crystal  symmetry  case  experimental value  theory  remark  result
orthorhombic Pt3In3BC  Amm2, #38  -  -  DFT (PBE)  -  DOS near E_F (about ±0.2 eV) 0.429 states/eV per atom
trigonal Cd2Sn2S3Te  P3m1, #156  -  -  optB88-vdW  -  DOS near E_F (about ±0.2 eV) 0.064 states/eV per atom
Nb2V2CN3  Imm2  +1.5% uniaxial strain along [001]  -  LDA+SOC  -  DOS near E_F (about ±0.2 eV) 0.513 states/eV per atom
cubic SiSn  Pm-3m, #221  -  -  DFT (PBEsol)  -  DOS near E_F (about ±0.2 eV) 0.549 states/eV per atom; average v_F 13.82 10⁵ m/s
monoclinic Pt5RuGe2Si  Pm, #6  -  -  DFT (PBEsol)  -  DOS near E_F (about ±0.2 eV) 0.544 states/eV per atom
Pt3Zn3Sn2  Pmm2  -  -  DFT (PBEsol)  -  DOS near E_F (about ±0.2 eV) 0.348 states/eV per atom
purple plague (AuAl2)  Fm-3m, #225  ε_[111] = -1%, uniaxial  -  DFT (PBEsol)  -  DOS near E_F (about ±0.2 eV) 0.305 states/eV per atom; average v_F 10.79 10⁵ m/s; strain energy 0.877 meV per atom; σ (uniaxial, tension positive) -1.497 GPa
AgNi2Sn  Fm-3m  -  -  DFT (PBEsol)  -  DOS near E_F (about ±0.2 eV) 0.544 states/eV per atom; average v_F 6.386 10⁵ m/s
tetragonal Mn3Fe3GaGe  P4mm, #99  +2.25% (001) biaxial strain  -  DFT (PBEsol)  -  DOS near E_F (about ±0.2 eV) 0.807 states/eV per atom; near-E_F spin polarization 25.37 %; highest spin magnetic moment among all atomic sites 2.154 Bohr magnetons
orthorhombic Co7Ni  Pmm2, #25  +1.5% (001) biaxial strain  -  DFT-LDA  -  DOS near E_F (about ±0.2 eV) 0.894 states/eV per atom; near-E_F spin polarization -61.19 %; highest spin magnetic moment among all atomic sites 1.637 Bohr magnetons
orthorhombic CrW2CN2  Amm2, #38  ε_[100] = -0.5%, uniaxial  -  DFT (PBE)  -  DOS near E_F (about ±0.2 eV) 0.499 states/eV per atom; strain energy 0.635 meV per atom; σ (uniaxial, tension positive) -4.258 GPa
AuGaNI  R3m  -  -  r²SCAN+rVV10  -  DOS near E_F (about ±0.2 eV) 0.299 states/eV per atom; average v_F 6.739 10⁵ m/s
cubic MnRuPtGa  F-43m, #216  -  -  DFT (PBE)  -  DOS near E_F (about ±0.2 eV) 0.612 states/eV per atom; average v_F 2.088 10⁵ m/s; near-E_F spin polarization 90.66 %; highest spin magnetic moment among all atomic sites 3.452 Bohr magnetons
trigonal FeCoNi  P3m1, #156  -  -  DFT-LDA  -  DOS near E_F (about ±0.2 eV) 1.279 states/eV per atom; average v_F 2.441 10⁵ m/s; near-E_F spin polarization -57.06 %; highest spin magnetic moment among all atomic sites 2.276 Bohr magnetons
nickel (Ni)  -  ε_[110] = -1.5%, uniaxial  unstrained Ni (Fm-3m): ordered moment 0.6 μB (for Ni, reduced to saturation at 0 K)  RPBE  -  DOS near E_F (about ±0.2 eV) 1.720 states/eV per atom; average v_F 2.748 10⁵ m/s; near-E_F spin polarization -79.98 %; highest spin magnetic moment among all atomic sites 0.677 Bohr magnetons; strain energy 2.078 meV per atom; σ (uniaxial, tension positive) -4.012 GPa
rhombohedral Fe3PtNi4  R-3m, #166  -  -  AM05  -  DOS near E_F (about ±0.2 eV) 1.047 states/eV per atom; near-E_F spin polarization -66.88 %; highest spin magnetic moment among all atomic sites 2.567 Bohr magnetons
tetragonal La2NiSiO6  P4/mmm, #123  -  -  optB88-vdW  not the ground state  DOS near E_F (about ±0.2 eV) 0.158 states/eV per atom; near-E_F spin polarization -56.56 %; highest spin magnetic moment among all atomic sites 0.428 Bohr magnetons
cubic CoNiSi  F-43m, #216  -  -  r2SCAN meta-GGA  -  DOS near E_F (about ±0.2 eV) 1.148 states/eV per atom; average v_F 2.678 10⁵ m/s; near-E_F spin polarization -63.72 %; highest spin magnetic moment among all atomic sites 1.730 Bohr magnetons
zinc-blende gallium bismuthide  -  ε_[001] = -0.8%, uniaxial  -  DFT (PBEsol)  doubtful: the k-mesh, or the interpolation on it, may be too coarse  DOS near E_F (about ±0.2 eV) 0.109 states/eV per atom
trigonal Sn2Ge5Si  P3m1, #156  -  -  RPBE  -  DOS near E_F (about ±0.2 eV) 0.093 states/eV per atom
monoclinic TaVS5  Pm, #6  -  -  DFT (PBE)  -  DOS near E_F (about ±0.2 eV) 0.616 states/eV per atom; near-E_F spin polarization 30.17 %; highest spin magnetic moment among all atomic sites 0.374 Bohr magnetons
tetragonal Sr2TiTaO6  I4/m, #87  -  -  r2SCAN meta-GGA  -  DOS near E_F (about ±0.2 eV) 0.221 states/eV per atom
Mn2ZnS3  Immm  +4.5% uniaxial strain along [001], other dimensions held  -  DFT-LDA  not the ground state  DOS near E_F (about ±0.2 eV) 0.565 states/eV per atom; near-E_F spin polarization -19.40 %; highest spin magnetic moment among all atomic sites 3.960 Bohr magnetons
TaW3N4  Amm2  +2% biaxial strain in the (001) plane  -  BLYP  -  DOS near E_F (about ±0.2 eV) 0.527 states/eV per atom; strain energy 18.20 meV per atom; mean in-plane stress σ_∥ (positive = tensile) 12.50 GPa